Simulation summary

ZrW2 (Fd-3m) | PBE | V/N: 19 Å³/atom; vs measured: volume = 18.51 Å³/atom (diffraction)
BeZnS2 (P-4m2), -2.4% uniaxial strain along [100] | r²SCAN | calculated E_gap: 3.2 eV
fluorite CaF2, at 2 GPa | HSE06 | calculated E_gap: 9.6 eV; vs measured: CaF2 (Fm-3m) at ambient pressure: band gap = 12.0 eV (approximate value)
tetragonal GaAlP2 (P-4m2), +1.2% biaxial strain in the (110) plane | optB88-vdW | CBM effective mass: 0.19 m0
tetragonal TiWRuAg (P4mm) | PBE (remark: doubtful: it includes the strain energy of another functional's geometry) | ΔEf: 0.0 eV atom⁻¹
L12 ScGa3 | r²SCAN | conduction-electron mean free path at 300 K: 8.067 nm
cubic TiLi2Al (Fm-3m) | MACE-MPA-0 (machine-learned potential) | vL (polycrystal): 6.978 km s⁻¹ | transverse wave speed cT in a polycrystalline solid: 4.551 km s⁻¹ | Debye temperature ΘD from the average sound velocity: 607.3 K
zinc-blende BP (F-43m), -1% uniaxial strain along [110] | PET-MAD-S 1.6 (machine-learned potential) | strain energy: 1.324 meV atom⁻¹ | uniaxial stress (tension positive): -3.737 GPa
antifluorite Na2Se (Fm-3m), +1% biaxial strain in the (111) plane, other dimensions held | r²SCAN | calculated minimum direct energy gap: 2.605 eV
tetragonal CsO2 (I4/mmm), +1% biaxial strain in the (110) plane | PBE | density of states within about 0.2 eV of the Fermi energy: 2.203 states/eV per atom | mean Fermi velocity ⟨vF⟩: 0.882 10⁵ m/s
ZnO, -2.25% biaxial strain in the (0001) plane | GLLB-SC | hole effective mass (harmonic mean over directions): 0.737 m0; vs measured: unstrained ZnO (wurtzite, P63mc): hole mass = 0.59 m_e (single value)
trigonal TaTiMo (P3m1) | PBEsol | ΔEf: -0.1 eV atom⁻¹
PtCu2Al (P-3m1) | EAM (force field) (remark: without LO-TO splitting) | maximum zone-center phonon frequency (no LO-TO splitting): 279 1/cm
rhombohedral Sc2GaAlN4 (R3m) | PBEsol (remark: without LO-TO splitting) | maximum zone-center phonon frequency (no LO-TO splitting): 706 1/cm
trigonal LaYO3 (P3m1), at 6 GPa | WC | CBM effective mass: 1.00 m0
InN | PBEsol | Voigt–Reuss–Hill shear modulus: 54.11 GPa | Hill Young's modulus EH: 143.2 GPa | elastic stiffness c11: 214.5 GPa | elastic stiffness c12: 106.2 GPa | elastic stiffness c13: 88.13 GPa | elastic stiffness c33: 222.1 GPa; vs measured: C12 = 104 GPa (wurtzite, 300 K); InN (P63mc): C11 = 225 GPa (film, grazing-incidence inelastic x-ray scattering), C13 = 108 GPa (film, grazing-incidence inelastic x-ray scattering), C33 = 265 GPa (film, grazing-incidence inelastic x-ray scattering)